Rh4 Sr3 Zn2 (space group C2/m, no. 12) by PBEsol → Θ_D (elastic) 261.8 K
Ag4 In8 La1 (space group C2/m, no. 12) by PBEsol → ΔH_f -0.18 eV per atom
Ge2STe (space group Pmc21), sheet, 4 layers by HSE06 → computed band gap 0.74 eV
H2 S1 Se1 Y2(11-20) slab (space group P-3m1, no. 164), 9.4 Å film by HISS → computed direct band gap 3.253 eV
Ba3 Lu4 O9 (space group R3, no. 146) by HSE06 → lattice constant a 6.014 Å, c 24.99 Å, volumetric mass density 7.993 g/cm^3, avg. NN distance r_NN 2.277 Å, average bond length from Ba to its 3 closest atoms 2.687 Å [lab value: a = 6.03, c = 24.753 Å (diffraction)]
Y3Pd2Cu (space group P-3m1) by PBEsol → electronic DOS in a window of about ±0.4 eV centered on the Fermi energy 0.682 states/eV per atom
ordered Hg0.6Zn0.4Se (space group Cm, no. 8), point defect V_Hg^{0} (site 2 of 3), 30-atom cell, from the pure elements by PET-MAD-S 1.6 (machine-learned potential) → defect formation energy 1.88 eV
Ir3 P8 Rh1 (space group P1, no. 1) by r²SCAN → m_e* 0.93 m_0
Pb1 S2 Se1 Sn2(001) slab (space group Cmc2_1, no. 36), 8.8 Å film by PBEsol → E_vac − E_VBM 4.70 eV
Br16 Ca3 Ge3 Na6 Se2 (space group P1, no. 1), far pair by r2SCAN0 (remark: doubtful: it includes the strain energy of another functional's geometry) → pairwise interaction energy ΔE_int (positive = repulsive) -0.057 eV
InGa2B2Sb5 (space group R3m), (11-20) surface, 8.2 Å film by LDA (remark: doubtful: it includes the strain energy of another functional's geometry) → surface energy γ 0.51 J m⁻²
Cu2FeGeSe4 (space group Fmm2), Co substituting for Cu, 1 in 8 by HSE06 → total magnetization of the cell 2 μ_B, highest spin moment of any atom 3.421 μ_B
Fe1 Rh2 Ti1 (space group C2/m, no. 12) by r²SCAN (remark: doubtful: it relaxed to a cell whose proportions differ from the given one's by over 8%) → K_0 212 GPa
Ga1 N8 Sc6 Y1 (space group Pmm2, no. 25), point defect V_Sc^{0} (site 3 of 6), 32-atom cell, from the pure elements by PET-OMat-S (machine-learned potential) → defect formation energy 8.45 eV
Na1 O7 P2 Y1 (space group P2_1, no. 4), point defect Si_P (site 1 of 2), 1 in 8 by HSE06 → ΔE_sub 1.88 eV
Cu1 Hf1 Pd2 (space group Pmmn, no. 59), point defect Ti_Hf, 1 in 8 by SevenNet-l3i5 (machine-learned potential) → ΔE_sub 0.53 eV